Calculated properties

1. CoCuAl2 (Fm-3m): r²SCAN resistivity ρ at 300 K 10 μΩ·cm
2. rock-salt YS (Fm-3m), (001) plane strained biaxially by +0.8%: GGA-PBEsol resistivity ρ at 300 K 21 μΩ·cm
3. TaNbSi4 (P4/mmm): GGA-PBEsol resistivity ρ at 300 K 11 μΩ·cm
4. rock-salt LaTe (Fm-3m), pressurized to 1.5 GPa: GGA-PBEsol resistivity ρ at 300 K 22 μΩ·cm [observed: LaTe (NaCl type, Fm-3m) at ambient pressure: resistivity 50 μΩ cm]
5. fluorite-type PtGa2, pressurized to 4 GPa: GGA-PBEsol resistivity ρ at 300 K 11 μΩ·cm [observed: PtGa2 (Fm-3m) at ambient pressure: resistivity 19.05 μΩ cm (single crystal, 293 K, four-probe)]
6. NiCuGa (P3m1): GGA-PBEsol resistivity ρ at 300 K 9 μΩ·cm
7. TaNbMo (I4mm): r²SCAN resistivity ρ at 300 K 11 μΩ·cm
8. face-centered cubic Ti: r²SCAN resistivity ρ at 300 K 40 μΩ·cm [observed: Ti (α hcp, P63/mmc): resistivity 42 μΩ cm]
9. NbTiN2 (P-6m2): r²SCAN resistivity ρ at 300 K 38 μΩ·cm
10. rock-salt HfN: r²SCAN resistivity ρ at 300 K 16 μΩ·cm [observed: resistivity 33 μΩ cm (fcc)]
11. fluorite-type LaH2 (Fm-3m), +3% biaxial strain in the (001) plane: GGA-PBEsol resistivity ρ at 300 K 17 μΩ·cm [observed: unstrained LaH2 (Fm-3m): resistivity 30 μΩ cm (295 K)]
12. α-Al, (111) plane strained biaxially by +0.8%: r²SCAN resistivity ρ at 300 K 2 μΩ·cm [observed: unstrained Al (fcc, Fm-3m): resistivity 2.7 μΩ cm (bulk)]